| crystal | symmetry | case | theory | result | experimental value |
|---|---|---|---|---|---|
| perovskite YGaO3 | Pnma | - | r2SCAN | lattice thermal conductivity in its best direction at 300 K by the Boltzmann equation in r2SCAN 7.44 W/(m K) | - |
| AgAlBr4 | P-42c | - | HSE06 | energy of formation -1.06 eV/atom | - |
| Ba3ZnO4 | R-3c | temperature: 900, bands: hse06, carriers: holes, doping: 19 | strained cells' stresses (r²SCAN+rVV10) | longitudinal modulus, as AMSET was given it 129 GPa | - |
| Bi₁₂RuO₂₀ | I23 | - | HSE06 | calculated least direct gap 2.08 eV | - |
| NiAs-type titanium monoantimonide | P6₃/mmc | - | r²SCAN+rVV10, at 300 K with vibrations | volume at 300 K with vibrations by r2SCAN 22.00 Å³ per atom | volume = 22.91 Å³/atom (diffraction) |
| Sc₆CAs₂ | P2₁/c | - | r2SCAN | density 4.08 g/cm³; energy above competing phases 1 meV/atom; cohesive energy 5.10 eV/atom; states at Fermi level 0.57 per eV per atom | - |
| telluronevskite (Bi3TeSe2) | P-3m1 | - | Meep, on r²SCAN+D4 | wire-grid extinction ratio at 193 nm 2.5 dB; wire-grid transmittance at 193 nm 15 % | - |
| YPb₃ | Pm-3m | - | r2SCAN | volume 28.7 Å³/atom | volume = 27.89 Å³/atom (diffraction) |
| Mg2Pd2Ga | C2/c | (11-3) surface | r2SCAN | surface energy 1.17 J/m2 | - |
| MgAuZn | Pnma | - | r2SCAN | volume 17.6 Å³/atom | - |
| Zn2GeSe4 | I-42m | - | r²SCAN with independent particles and HSE06's gap | spread of the onset of absorption between polarisations 0.07 eV; electronic permittivity by independent particles 6.51 | - |
| chalcopyrite zinc silicon diarsenide | I-42d | - | Boltzmann equation in r²SCAN+rVV10 | share of the lattice thermal conductivity that is tunnelling between modes at 300 K by the Boltzmann equation in r2SCAN 0.71 %; ratio of the best direction's lattice thermal conductivity to the worst's at 300 K by the Boltzmann equation in r2SCAN 1.11; lattice thermal conductivity in its worst direction at 300 K by the Boltzmann equation in r2SCAN 21.22 W/(m K); mean width of the phonons, as a share of their frequency, at 300 K by the Boltzmann equation in r2SCAN 0.44 %; mean lattice thermal conductivity at 300 K by the Boltzmann equation in r2SCAN 22.81 W/(m K) | thermal conductivity = 14 W/(m K) (300 K) |
| BaBPO5 | P3221 | - | r2SCAN | lattice thermal conductivity along a at 300 K by the Boltzmann equation in r2SCAN 1.59 W/(m K); lattice thermal conductivity along b at 300 K by the Boltzmann equation in r2SCAN 1.59 W/(m K); lattice thermal conductivity along c at 300 K by the Boltzmann equation in r2SCAN 4.69 W/(m K); free path beyond which half of the heat is carried at 300 K by the Boltzmann equation in r2SCAN 12.1 nm; mean lattice thermal conductivity with one isotope of each element at 300 K by the Boltzmann equation in r2SCAN 2.70 W/(m K); share of the heat-carrying phonons' scattering that is by four-phonon collisions at 300 K by the Boltzmann equation in r2SCAN 14.8 % | - |
| CoNiSi | Pnma | (100) surface | r2SCAN | work function 4.41 eV | - |
| ordered GaSb₀.₇₅As₀.₂₅ | P-43m | - | r²SCAN+rVV10, harmonic | root-mean-square displacement of Sb along one axis at 298 K by r2SCAN with dispersion forces 0.0947 Å | - |
| BiZrO₄ | P-1 | - | r2SCAN | electronic permittivity by r2SCAN 5.71 | - |